HSE03 gives sodium arsenide (P63/mmc) (constrained to the Na3Sb lattice) a calculated band gap of 0.19 eV.
DFT (LDA) gives ordered Sc0.5In0.25Al0.25N (P2/m) a calculated band gap of 1.33 eV.
In experiments on unstrained LaAlO3 (perovskite, R-3c), the band gap is 5.6 eV. vdW-DF predicts that rhombohedral perovskite lanthanum aluminate ([0001] axis strained uniaxially by +1%) has a calculated band gap of 3.88 eV.
In experiments on unstrained MgSiO3 (enstatite, Pbca), the band gap is 8.8 eV (300 K, normal-incidence specular reflectance). HSEsol gives clinoenstatite (magnesium metasilicate) (+1.6% (010) biaxial strain, out-of-plane dimension fixed) a calculated band gap of 6.45 eV.
DFT (LDA) gives zinc silicon nitride (R3m) a calculated band gap of 0.96 eV.
rev-vdW-DF2 gives NiIBr (R3m) (remark: doubtful: the gap is so narrow that the bands may be crossed or inverted) a calculated band gap of 0.02 eV.
In experiments on AlIn3P4 (alloy, P63mc), the band gap is 2.05 eV (nanostructure, 300 K, cathodoluminescence). HSE06@PBE gives AlIn3P4 (P-43m) (+1% uniaxial strain along [110]) a calculated band gap of 1.92 eV.
DFT (PBEsol) predicts that Si5Ge3Sn2 (R3m) (+2.4% uniaxial strain along [0001], other dimensions held) has a calculated band gap of 0.00 eV.
DFT (LDA) gives Ge4SnC3 (P3m1) ((0001) plane strained biaxially by +1.5%) a calculated band gap of 0.00 eV.
DFT (PBEsol) predicts that a sheet of ZrPtSe4 (remark: doubtful: the gap is so narrow that the bands may be crossed or inverted) has a calculated band gap of 0.09 eV.
HSEsol predicts that InGaSc2N4 (P-42m) has a calculated band gap of 2.56 eV.
hybrid DFT (HSE06) gives AlBN2 (P-6m2) a calculated band gap of 3.62 eV.
Experiment gives unstrained Te (P3121) a band gap of 0.33 eV. PBE+D3(BJ) gives trigonal Te (P3121) (-1.5% biaxial strain in the (10-10) plane, other dimensions held) (remark: doubtful: the gap is so narrow that the bands may be crossed or inverted) a calculated band gap of 0.03 eV.
AM05 predicts that GaAl2F9 (P4/mmm) ([110] axis strained uniaxially by -1.5%) has a calculated band gap of 5.16 eV.
DFT (PBEsol) predicts that WNb3 (P4/mmm) has a calculated band gap of 0.00 eV.
DFT (PBEsol) predicts that Mn6In2CN (P4/mmm) ((001) plane strained biaxially by -1%) has a calculated band gap of 0.00 eV.